First-principles data

With LDA (VWN), we obtain for SnW2MoS8 [P3m1] (-3% uniaxial strain along [11-20]) a density of states N(E) averaged over approximately E_F ± 0.4 eV of 0.094 states/eV per atom.
With r2SCAN, we obtain for cubic Hf3 Nb1 O8 [Pm-3m] (-1.5% biaxial strain parallel to (001)) (remark: doubtful: the average over energy may be far from the value at the Fermi level itself, and can even change the other way) a density of states N(E) averaged over approximately E_F ± 0.4 eV of 0.327 states/eV per atom.
Calculations on trigonal Hf1 N3 Ti1 Zr1 [P3m1] (-1.6% biaxial strain parallel to (0001)) with LDA yield a density of states N(E) averaged over approximately E_F ± 0.4 eV of 0.329 states/eV per atom, an elastic strain energy of 9.392 meV/atom and a mean in-plane normal stress in the tension-positive convention of -8.676 GPa.
Calculations on hexagonal Al1 C1 Ti1 W1 [P-6m2] (ordered P-6m2 structure with 0% unlike-atom pairs) with LDA yield a density of states N(E) averaged over approximately E_F ± 0.4 eV of 0.416 states/eV per atom and a relative energy E_rel (reference: P-3m1 ordering) of 18.57 meV/atom.
As measured, Au4 Cr1 (Au4X structure, I4/m) has an ordered moment of 3.2 μB (for Cr, literature magnetic measurement). With PBEsol, we obtain for tetragonal Au4 Cr1 [I4/m] (spins antiparallel between neighbouring (001) planes) a density of states N(E) averaged over approximately E_F ± 0.4 eV of 0.394 states/eV per atom and a maximum site-projected spin moment of 4.062 μ_B.
With PBE+D3(BJ), we obtain for trigonal Mo1 S3 Se1 Ta1 [P-3m1] a density of states N(E) averaged over approximately E_F ± 0.4 eV of 0.333 states/eV per atom.
Calculations on HfTaAlC [P63mc] with PBE yield a density of states N(E) averaged over approximately E_F ± 0.4 eV of 0.303 states/eV per atom.
With PBEsol, we obtain for orthorhombic Li3FeN2 (lithium iron nitride) [Ibam] (ε = +1% along [010], all other strain components zero) a density of states N(E) averaged over approximately E_F ± 0.4 eV of 0.369 states/eV per atom, a spin polarization near E_F of -33.02 %, a maximum site-projected spin moment of 0.647 μ_B, an elastic strain energy of 0.445 meV/atom and a uniaxial stress σ (positive in tension) of 2.395 GPa.
With PBEsol, we obtain for orthorhombic Hf1 Nb1 Se8 Zr2 [Pmm2] (remark: doubtful) a density of states N(E) averaged over approximately E_F ± 0.4 eV of 0.386 states/eV per atom.
Calculations on K3W4O12 [Im-3m] (-1% uniaxial strain along [001]) with PBEsol yield a density of states N(E) averaged over approximately E_F ± 0.4 eV of 0.172 states/eV per atom, an elastic strain energy of 1.971 meV/atom and a uniaxial stress σ (positive in tension) of -5.260 GPa.
Calculations on orthorhombic Fe1 Mn1 Ni2 P2 [Pmn21] (uniaxial [100] strain of +2%) with PBEsol yield a density of states N(E) averaged over approximately E_F ± 0.4 eV of 0.713 states/eV per atom, a spin polarization near E_F of -46.52 % and a maximum site-projected spin moment of 1.973 μ_B.
With PW91, we obtain for rhombohedral Rh3 Te8 [R-3] (uniaxial [1-100] strain of -1.5%) a density of states N(E) averaged over approximately E_F ± 0.4 eV of 0.363 states/eV per atom, an elastic strain energy of 1.730 meV/atom and a uniaxial stress σ (positive in tension) of -1.420 GPa.
Calculations on ZnBi [Pbca] (+4.5% biaxial strain in the (001) plane, other dimensions held) with LDA yield a density of states N(E) averaged over approximately E_F ± 0.4 eV of 0.163 states/eV per atom, an elastic strain energy of 34.59 meV/atom and a mean in-plane normal stress in the tension-positive convention of 4.282 GPa.
With PBEsol, we obtain for Ru4Pt2NiAl7 [P4mm] (at 12 GPa) a density of states N(E) averaged over approximately E_F ± 0.4 eV of 0.420 states/eV per atom.
Calculations on NaCu3Ru2S6 [C2/m] (+2.25% shear strain between [100] and [010]) with PBEsol yield a density of states N(E) averaged over approximately E_F ± 0.4 eV of 0.522 states/eV per atom.
Calculations on trigonal Au2 Cu1 In1 [P3m1] with PW91 yield a density of states N(E) averaged over approximately E_F ± 0.4 eV of 0.307 states/eV per atom.
With BLYP, we obtain for cubic Co3 Ni1 Si8 [Pm-3m] a density of states N(E) averaged over approximately E_F ± 0.4 eV of 0.306 states/eV per atom.
Calculations on cubic Ca1 Mg1 [Pm-3m] with MS2 yield a density of states N(E) averaged over approximately E_F ± 0.4 eV of 0.798 states/eV per atom.
Calculations on monoclinic Mo3 S5 Ta1 Te3 [Pm] (uniaxial [100] strain of +1.6%) with PBE+D3(BJ) yield a density of states N(E) averaged over approximately E_F ± 0.4 eV of 0.297 states/eV per atom, an elastic strain energy of 2.110 meV/atom and a uniaxial stress σ (positive in tension) of 2.285 GPa.
Calculations on monoclinic N7 Ti4 Zr3 [C2/m] with PBE yield a density of states N(E) averaged over approximately E_F ± 0.4 eV of 0.398 states/eV per atom.
With LDA, we obtain for cubic Ge2 Pb1 Si1 [F-43m] a density of states N(E) averaged over approximately E_F ± 0.4 eV of 0.188 states/eV per atom.
With PBE, we obtain for Mn3AlC [Pm-3m] (no spin) a density of states N(E) averaged over approximately E_F ± 0.4 eV of 1.506 states/eV per atom.
Calculations on monoclinic Hf3 Se8 Sn1 [C2/m] with PBE yield a density of states N(E) averaged over approximately E_F ± 0.4 eV of 0.237 states/eV per atom.
With rSCAN, we obtain for HfCO4 [Pmmm] (at 5 GPa) (remark: doubtful) a density of states N(E) averaged over approximately E_F ± 0.4 eV of 0.204 states/eV per atom.